First-principles data

| Formula | Symmetry | Case | Method | Result | lab value |
|---|---|---|---|---|---|
| 4H-Ag | P6₃/mmc, #194 | - | PET-OMat-S (machine-learned potential) | volume per atom 18 Å³ per atom | volume 18.04 Å³/atom (diffraction) |
| hexagonal ordered Ta₀.₈Nb₀.₂N | P-6m2, #187 | Mo at the Nb position, substitution level 1/4 | r2SCAN | ΔE_sub 1.7 eV | - |
| Ga2PAs | P3m1 | (11-20) surface, 7.9 Å film | HSE06@PBE | computed band gap 2.2 eV | bulk GaP0.5As0.5 (alloy, F-43m): band gap 2.05 eV |
| monoclinic GeSi₂N₄ (100) surface | P2₁/m, #11 | film thickness 13.5 Å | PBE | computed band gap 1.0 eV | - |